Within r²SCAN, Na2VWO6 [Pnn2] is found to have a net magnetization of 0.10 μB/atom.
rock-salt InN was studied in GGA-PBEsol, where its bulk elastic modulus equals 179 GPa. Experiment gives it a bulk modulus of 163 GPa (rock-salt, high-pressure phase, zero-pressure value, energy-dispersive XRD).
Within GGA-PBEsol, Sb2POBr [P4/nmm, #129] is found to have a theoretical density of 5.661 g/cm³, a ⟨d_NN⟩ of 2.567 Å, a lattice parameter a of 3.895 Å, a cell parameter along the c axis of 14.33 Å and an average of the 9 shortest interatomic distances from the Br site of 3.241 Å.
Within GGA-PBEsol, Sb2S [Cmce] (at 4 GPa) is found to have a largest Sb–ligand distance in the first coordination shell of 3.135 Å and a volume strain ε_V of -7.202 %.
Within GGA-PBEsol, TiTaRu2 [P4/mmm, #123] is found to have a formation energy per atom of -0.53 eV per atom.
sinoite (Si2N2O) (-2.4% axial strain in the [100] direction) was studied in DFT-LDA, where its calculated minimum direct band gap equals 5.121 eV.
Within WC, Sr2HfRuO6 [I4/m] is found to have a net magnetization of 0.20 μB/atom.
Ca3BiTaO7 [I4mm, #107] was studied in DFT-LDA, where its calculated bandgap energy equals 0.00 eV.
Within GGA-PBEsol, ScGaN2 [P4/mmm] is found to have a G_VRH of 141.6 GPa, a VRH Young's modulus of 346.5 GPa, a single-crystal elastic constant C11 of 428.9 GPa, a single-crystal elastic constant C12 of 70.26 GPa, a single-crystal elastic constant C13 of 134.2 GPa and a single-crystal elastic constant C33 of 347.9 GPa.
Within DFT-LDA, WSTe [Pm, #6] ((001) biaxial strain, ε = -1%) is found to have a calculated bandgap energy of 0.59 eV.
W3Ag2 [Fmmm] (+2.4% biaxial strain in the (100) plane) was studied in GGA-PBEsol, where its electronic density of states near the Fermi level (within about 0.2 eV) equals 0.543 states/eV per atom, its strain energy equals 13.33 meV/atom and its ⟨σ_∥⟩ (tension positive) equals 5.596 GPa.
MgZnO2 [P3m1, #156] was studied in DFT-LDA (remark: without LO-TO splitting), where its highest Γ-point phonon frequency equals 560 cm-1.
Within GGA-PBEsol, Ba3Ti2SnO9 [P4/mmm, #123] is found to have a calculated bandgap energy of 1.82 eV.
W2GeSi3 [Pm, #6] (-1.5% axial strain in the [001] direction) was studied in RPBE, where its electronic density of states near the Fermi level (within about 0.4 eV) equals 0.151 states/eV per atom.
Within PBE+U, CuTlSe2 [I-42d] (-0.75% biaxial strain in the (001) plane) is found to have an average volume per atom of 26.5 Å^3/atom. Experimentally, unstrained CuTlSe2 (I-42d) has a volume of 24.81 Å³/atom (diffraction).
InGaAl2N4 [P-42m, #111] was studied in GGA-PBEsol, where its bulk elastic modulus equals 179 GPa.